{"compound": "La2AsSe", "space_group": "Pmmn", "method": "DFT-PBEsol", "V/N [Å3/atom]": 27.9}
{"compound": "MgCd2ZnTe4", "space_group": "Pmm2", "method": "WC", "V/N [Å3/atom]": 32.2}
{"compound": "ordered Sn2ZnS1.5Se1.5", "space_group": "C2/m", "system": "pressurized to 4.5 GPa", "method": "MACE-MPA-0 (machine-learned potential)", "V/N [Å3/atom]": 21.9}
{"compound": "ScTiPd6", "space_group": "P4/mmm", "system": "+2% biaxial strain in the (001) plane", "method": "OFR2", "V/N [Å3/atom]": 15.2}
{"compound": "HfTi3C2N2", "space_group": "Pmmm", "system": "-0.5% biaxial strain in the (001) plane", "method": "DFT-r2SCAN", "V/N [Å3/atom]": 10.4}
{"compound": "Cu2IrAl3", "space_group": "P4/mmm", "method": "DFT-r2SCAN", "V/N [Å3/atom]": 13.1}
{"compound": "CaMgGa4", "space_group": "P6/mmm", "method": "PET-OMAD-S (machine-learned potential)", "V/N [Å3/atom]": 19.3}
{"compound": "ordered Ba0.5Sr0.5ZrO3", "space_group": "Pmma", "system": "ordered Pmma structure with 67% unlike-atom pairs", "method": "rigid-ion Morse (force field)", "V/N [Å3/atom]": 14.5}
{"compound": "Sc4ZrN5", "space_group": "I4/m", "method": "DFT-PBEsol", "V/N [Å3/atom]": 11.2}
{"compound": "Ag2Au2Sn", "space_group": "P3m1", "method": "DFT-r2SCAN", "V/N [Å3/atom]": 20.8}
{"compound": "VCo3", "space_group": "P6_3/mmc", "system": "+1.5% (0001) biaxial strain", "method": "PET-OMat-S (machine-learned potential)", "V/N [Å3/atom]": 11.1, "measured": "unstrained VCo3 (P6/mmm): volume 11.21 Å³/atom (diffraction)"}
{"compound": "PtPdGe2", "space_group": "Pmn2_1", "system": "-0.75% (001) biaxial strain", "method": "DFT-PBEsol", "V/N [Å3/atom]": 15.9}
{"compound": "Zr5TaGe4", "space_group": "P4/m", "method": "DFT-PBEsol", "V/N [Å3/atom]": 18.4}
{"compound": "Fe3As", "space_group": "Pm-3n", "method": "optB88-vdW", "V/N [Å3/atom]": 12.3}
{"compound": "Na2TiF6", "space_group": "P-31m", "method": "MS-B86bl", "V/N [Å3/atom]": 13.9, "measured": "Na2TiF6 (P-3m1): volume 13.93 Å³/atom (diffraction)"}
{"compound": "PtAg4In", "space_group": "P-6m2", "method": "MACE-MPA-0 (machine-learned potential)", "V/N [Å3/atom]": 18.5}
{"compound": "Ti2Rh2Co2ZnAl", "space_group": "P-4m2", "method": "MACE-MPA-0 (machine-learned potential)", "V/N [Å3/atom]": 13.4}
{"compound": "WTiMo2Te8", "space_group": "Imm2", "method": "r²SCAN+rVV10", "V/N [Å3/atom]": 26.1}
{"compound": "Ti5In4Ge", "space_group": "P4/mmm", "method": "DFT-r2SCAN", "V/N [Å3/atom]": 18.3}
{"compound": "NbRe2Se2Te4", "space_group": "P3m1", "method": "rVV10", "V/N [Å3/atom]": 26.0}
{"compound": "RbAu2As", "space_group": "Cmcm", "method": "PET-MAD-S 1.6+D3(BJ) (machine-learned potential)", "V/N [Å3/atom]": 29.8}
{"compound": "MnPtTe", "space_group": "R3m", "system": "-1% axial strain in the [1-100] direction", "method": "DFT-r2SCAN", "V/N [Å3/atom]": 20.9}
{"compound": "Y6WS12", "space_group": "R-3", "method": "DFT-HSE06", "V/N [Å3/atom]": 23.1}
{"compound": "C6Al2Cl10N2S4", "space_group": "P-1", "system": "at 6 GPa", "method": "HSE06+D3", "V/N [Å3/atom]": 17.5, "measured": "C6Al2Cl10N2S4 (P-1) at ambient pressure: volume 22.63 Å³/atom (293 K, diffraction)"}
{"compound": "CsInBiH", "space_group": "P3m1", "method": "DFT (LDA)", "V/N [Å3/atom]": 30.6}
{"compound": "La3Cu3Bi4", "space_group": "I-43d", "system": "+2% axial strain in the [110] direction", "method": "DFT-r2SCAN", "V/N [Å3/atom]": 25.9}
{"compound": "Fe3In", "space_group": "P6_3/mmc", "system": "↑↑ spin arrangement", "method": "rev-vdW-DF2", "V/N [Å3/atom]": 13.6}
{"compound": "UV2", "space_group": "Fd-3m", "system": "+1.5% axial strain in the [001] direction", "method": "r²SCAN+SOC", "V/N [Å3/atom]": 16.1}
{"compound": "Ti3Se5", "space_group": "C2/c", "method": "DFT-PBEsol", "V/N [Å3/atom]": 19.8}
{"compound": "C4H2N10O7", "space_group": "Pc", "system": "pressurized to 3 GPa", "method": "rVV10", "V/N [Å3/atom]": 9.6, "measured": "C4H2N10O7 (Pc) at ambient pressure: volume 10.80 Å³/atom (173 K, diffraction)"}
{"compound": "HfMnIr2Co2Ga2", "space_group": "P-4m2", "method": "PET-OMat-S (machine-learned potential)", "V/N [Å3/atom]": 14.0}
{"compound": "Ti", "space_group": "P6/mmm", "method": "PET-OMat-S (machine-learned potential)", "V/N [Å3/atom]": 17.1, "measured": "Ti (P63/mmc): volume 17.66 Å³/atom (diffraction)"}